compound; symmetry; functional; remark; result; measured
Ti4NbAl2C3; R3m; PET-MAD-S 1.6 (machine-learned potential); -; "Hill shear modulus 123.7 GPa; E_VRH 293.9 GPa; elastic modulus C11 324.3 GPa; elastic modulus C12 75.98 GPa; elastic modulus C13 80.27 GPa; elastic modulus C33 290.9 GPa"; -
CuAu-ordered Ga2AsP; -; GFN1-xTB (tight binding); -; "Hill shear modulus 32.31 GPa; E_VRH 82.83 GPa; mixing enthalpy with respect to F-43m GaP and F-43m GaAs -20.54 meV/atom; Poisson's ratio (Hill) 0.282; polycrystalline longitudinal elastic wave velocity vl 4.920 km s⁻¹; aggregate shear-wave velocity VS 2.711 km s⁻¹"; -
In2AlGaSb4; Pm; DFT-PBEsol; doubtful; "Hill shear modulus 22.96 GPa; E_VRH 59.15 GPa; Poisson's ratio (Hill) 0.288; empirical Vickers hardness estimate 3.467 GPa; polycrystalline longitudinal elastic wave velocity vl 3.805 km s⁻¹; aggregate shear-wave velocity VS 2.076 km s⁻¹"; -
Na2SrCdSb2; Pmc21; DFT-r2SCAN; -; "Hill shear modulus 16.11 GPa; E_VRH 41.29 GPa; Poisson's ratio (Hill) 0.282; polycrystalline longitudinal elastic wave velocity vl 3.402 km s⁻¹; aggregate shear-wave velocity VS 1.875 km s⁻¹; θD from elastic constants 201.2 K"; -
FeCoB; Pbcm; MACE-MPA-0 (machine-learned potential); -; "Hill shear modulus 146.1 GPa; E_VRH 362.8 GPa; Poisson's ratio (Hill) 0.241; polycrystalline longitudinal elastic wave velocity vl 7.354 km s⁻¹; aggregate shear-wave velocity VS 4.294 km s⁻¹; θD from elastic constants 687.5 K"; -
Cd3ZnSe2Te2; Cm; PET-OMat-S (machine-learned potential); -; "Hill shear modulus 16.09 GPa; E_VRH 42.62 GPa; Poisson's ratio (Hill) 0.325; polycrystalline longitudinal elastic wave velocity vl 3.381 km s⁻¹; aggregate shear-wave velocity VS 1.722 km s⁻¹; θD from elastic constants 182.5 K"; -
In2Al2SeS5; C2; PET-MAD-S 1.6 (machine-learned potential); -; "Hill shear modulus 35.21 GPa; E_VRH 93.25 GPa; maximum zone-centre phonon frequency ω_max of the modelled cell 364.2 cm^-1; mixing enthalpy with respect to R32 InAlS3 and R32 InAlSe3 13.20 meV/atom; Poisson's ratio (Hill) 0.324; polycrystalline longitudinal elastic wave velocity vl 5.621 km s⁻¹"; -
CuAg3O2; R-3m; DFT-PBE; -; "Hill shear modulus 2.90 GPa; E_VRH 8.59 GPa; maximum zone-centre phonon frequency ω_max of the modelled cell 616.7 cm^-1; mixing enthalpy with respect to Pn-3m Cu2O and Pn-3m Ag2O -19.70 meV/atom; Poisson's ratio (Hill) 0.481"; -
HfW2MoN4; Pm; PET-OMat-S (machine-learned potential); -; "Hill shear modulus 177.4 GPa; E_VRH 452.2 GPa; maximum zone-centre phonon frequency ω_max of the modelled cell 609.8 cm^-1; mixing enthalpy with respect to Pmn21 W3MoN4 and Pmn21 Hf3MoN4 -70.14 meV/atom; Poisson's ratio (Hill) 0.275; polycrystalline longitudinal elastic wave velocity vl 6.476 km s⁻¹"; -
TeSe; P4/mmm; PET-OMAD-S (machine-learned potential); -; "Hill shear modulus 17.62 GPa; E_VRH 48.46 GPa"; -
Cd2Zn2Te3Se; Fmm2; Stillinger-Weber (force field); -; "Hill shear modulus 23.37 GPa; E_VRH 61.19 GPa; maximum zone-centre phonon frequency ω_max of the modelled cell 292.7 cm^-1; mixing enthalpy with respect to P-4m2 CdZnTe2 and P-4m2 CdZnSe2 7.083 meV/atom; Poisson's ratio (Hill) 0.309; polycrystalline longitudinal elastic wave velocity vl 3.833 km s⁻¹"; -
Pt2AuAg; C2/m; PET-OMAD-S (machine-learned potential); -; "Hill shear modulus 49.79 GPa; E_VRH 137.8 GPa; Poisson's ratio (Hill) 0.384; polycrystalline longitudinal elastic wave velocity vl 3.806 km s⁻¹; aggregate shear-wave velocity VS 1.650 km s⁻¹; θD from elastic constants 221.2 K"; -
SrZrIn6; P4/mmm; MACE-MPA-0 (machine-learned potential); -; "Hill shear modulus 25.98 GPa; E_VRH 66.92 GPa; elastic modulus C11 79.84 GPa; elastic modulus C12 42.23 GPa; elastic modulus C13 37.87 GPa; elastic modulus C33 78.30 GPa"; -
zinc-blende SiGe; -; DFT-PBE; -; "Hill shear modulus 56.68 GPa; E_VRH 136.1 GPa; Poisson's ratio (Hill) 0.201; polycrystalline longitudinal elastic wave velocity vl 6.298 km s⁻¹; aggregate shear-wave velocity VS 3.853 km s⁻¹; θD from elastic constants 452.7 K"; -
SiGe5N8; I-4; MACE-MPA-0 (machine-learned potential); -; "Hill shear modulus 95.36 GPa; E_VRH 244.6 GPa; maximum zone-centre phonon frequency ω_max of the modelled cell 830.9 cm^-1; mixing enthalpy with respect to I-43d Si3N4 and I-43d Ge3N4 8.634 meV/atom"; -
Mg2Zn2SiGeS8; C2/m; MACE-MPA-0 (machine-learned potential); -; "Hill shear modulus 23.55 GPa; E_VRH 63.78 GPa; maximum zone-centre phonon frequency ω_max of the modelled cell 381.5 cm^-1; mixing enthalpy with respect to Imma MgZnGeS4 and Imma MgZnSiS4 1.247 meV/atom; Poisson's ratio (Hill) 0.354; polycrystalline longitudinal elastic wave velocity vl 5.645 km s⁻¹"; -
In3Ga5P6AsSb; Cm; MACE-MPA-0 (machine-learned potential); -; "Hill shear modulus 33.29 GPa; E_VRH 85.69 GPa; maximum zone-centre phonon frequency ω_max of the modelled cell 343.4 cm^-1; mixing enthalpy with respect to Cm In8P6AsSb and Cm Ga8P6AsSb 19.01 meV/atom"; -
Cs3K9Zn2Se8; Cm; PET-OMat-S (machine-learned potential); -; "Hill shear modulus 8.29 GPa; E_VRH 21.41 GPa; maximum zone-centre phonon frequency ω_max of the modelled cell 165.3 cm^-1; mixing enthalpy with respect to P63mc K6ZnSe4 and P63mc Cs6ZnSe4 14.99 meV/atom; Poisson's ratio (Hill) 0.290; polycrystalline longitudinal elastic wave velocity vl 2.961 km s⁻¹"; -
GaB3Sb2P2; Cmm2; MACE-MPA-0 (machine-learned potential); doubtful: it relaxed to a cell whose proportions differ from the given one's by over 8%; "Hill shear modulus 37.10 GPa; E_VRH 99.41 GPa; maximum zone-centre phonon frequency ω_max of the modelled cell 469.5 cm^-1; mixing enthalpy with respect to P-43m GaB3P4 and P-43m GaB3Sb4 46.40 meV/atom; Poisson's ratio (Hill) 0.340; empirical Vickers hardness estimate 5.602 GPa"; -
AlInGaB3N3P3; P3; PET-OMat-S+D3(BJ) (machine-learned potential); -; "Hill shear modulus 96.79 GPa; E_VRH 239.4 GPa; maximum zone-centre phonon frequency ω_max of the modelled cell 891.7 cm^-1; mixing enthalpy with respect to P31m Al2GaB3N3P3 and P31m In2GaB3N3P3 -8.560 meV/atom"; -
In5AsSb4; R3m; MACE-MPA-0 (machine-learned potential); -; "Hill shear modulus 17.32 GPa; E_VRH 45.70 GPa; elastic modulus C11 72.00 GPa; elastic modulus C12 31.07 GPa; elastic modulus C13 24.61 GPa; elastic modulus C33 74.86 GPa"; -
Zn3NiTiSiO8; R3m; CHGNet 0.3.0 (machine-learned potential); -; "Hill shear modulus 48.73 GPa; E_VRH 132.9 GPa; maximum zone-centre phonon frequency ω_max of the modelled cell 728.3 cm^-1; mixing enthalpy with respect to F-43m Ni4TiSiO8 and F-43m Zn4TiSiO8 -9.848 meV/atom; Poisson's ratio (Hill) 0.364; polycrystalline longitudinal elastic wave velocity vl 6.635 km s⁻¹"; -
Na5Li3HfO6; R3; SevenNet-0 (machine-learned potential); -; "Hill shear modulus 35.21 GPa; E_VRH 89.18 GPa; maximum zone-centre phonon frequency ω_max of the modelled cell 625.7 cm^-1; Poisson's ratio (Hill) 0.266; polycrystalline longitudinal elastic wave velocity vl 5.456 km s⁻¹; aggregate shear-wave velocity VS 3.079 km s⁻¹"; -
In4Sb3P; P-43m; DFT (LDA); doubtful; "Hill shear modulus 19.07 GPa; E_VRH 51.01 GPa; maximum zone-centre phonon frequency ω_max of the modelled cell 281.6 cm^-1; Poisson's ratio (Hill) 0.337; empirical Vickers hardness estimate 2.880 GPa; polycrystalline longitudinal elastic wave velocity vl 3.708 km s⁻¹"; -
cubic BaSnO3; Pm-3m; DFT-PBE; -; "Hill shear modulus 88.45 GPa; E_VRH 217.5 GPa; elastic modulus C11 250.5 GPa; elastic modulus C12 75.82 GPa; elastic modulus C44 89.18 GPa; Poisson's ratio (Hill) 0.230"; shear modulus 99.9 GPa (cubic, ceramic), Young's modulus 244 GPa (cubic, ceramic, 298 K, about 95% dense), Poisson's ratio 0.221 (polycrystal, 95% dense, ultrasonic pulse-echo)
Cu6PtNi; P-6m2; PET-OMat-S (machine-learned potential); -; "Hill shear modulus 50.69 GPa; E_VRH 137.5 GPa; elastic modulus C11 237.0 GPa; elastic modulus C12 140.0 GPa; elastic modulus C13 103.6 GPa; elastic modulus C33 271.7 GPa"; -
ringwoodite (Mg2SiO4); -; MACE-MPA-0 (machine-learned potential); -; "Hill shear modulus 109.1 GPa; E_VRH 267.1 GPa; elastic modulus C11 285.6 GPa; elastic modulus C12 98.96 GPa; elastic modulus C44 121.2 GPa; Poisson's ratio (Hill) 0.224"; "shear modulus 119 GPa (ringwoodite, anhydrous), C11 327 GPa (single crystal, Brillouin scattering), C12 112 GPa (single crystal, Brillouin scattering), C44 131 GPa (ringwoodite (γ), single crystal, Brillouin scattering); Mg2SiO4 (Pnma): Young's modulus 198 GPa (296 K, from the bulk modulus and Poisson's ratio measured by Chung), Poisson's ratio 0.241 (295 K, Voigt-Reuss-Hill average of measured elastic constants)"
Mg4SnSiGe2O12; P1; rigid-ion Morse (force field); -; "Hill shear modulus 53.86 GPa; E_VRH 141.3 GPa; maximum zone-centre phonon frequency ω_max of the modelled cell 907.2 cm^-1; Poisson's ratio (Hill) 0.311; polycrystalline longitudinal elastic wave velocity vl 6.763 km s⁻¹; aggregate shear-wave velocity VS 3.539 km s⁻¹"; -
c-BN; -; PET-OMAD-S (machine-learned potential); -; "Hill shear modulus 337.4 GPa; E_VRH 773.1 GPa; elastic modulus C11 708.0 GPa; elastic modulus C12 191.6 GPa; elastic modulus C44 403.5 GPa"; shear modulus 405 GPa (cubic, polycrystal, 298 K, binderless sintered, grain size 2-12 um), Young's modulus 850 GPa (cubic, polycrystal, bulk, 100 nm indent depth, nanoindentation), C11 820 GPa (cubic, 298 K), C12 190 GPa, C44 480 GPa (cubic)
CoNiAl2; Pmma; MEAM (force field); -; "Hill shear modulus 82.79 GPa; E_VRH 212.0 GPa; Poisson's ratio (Hill) 0.280; polycrystalline longitudinal elastic wave velocity vl 6.719 km s⁻¹; aggregate shear-wave velocity VS 3.712 km s⁻¹; θD from elastic constants 540.0 K"; -
InGa2AlSb4; Cm; DFT-r2SCAN; -; "Hill shear modulus 30.49 GPa; E_VRH 76.45 GPa; maximum zone-centre phonon frequency ω_max of the modelled cell 311.5 cm^-1; Poisson's ratio (Hill) 0.254; empirical Vickers hardness estimate 4.603 GPa; polycrystalline longitudinal elastic wave velocity vl 4.208 km s⁻¹"; -
Rh3Co4Ru5; C2; SevenNet-0 (machine-learned potential); -; "Hill shear modulus 44.41 GPa; E_VRH 124.9 GPa; maximum zone-centre phonon frequency ω_max of the modelled cell 227.9 cm^-1; mixing enthalpy with respect to P-6m2 RhCo3 and P-6m2 RhRu3 76.01 meV/atom; Poisson's ratio (Hill) 0.406; polycrystalline longitudinal elastic wave velocity vl 5.033 km s⁻¹"; -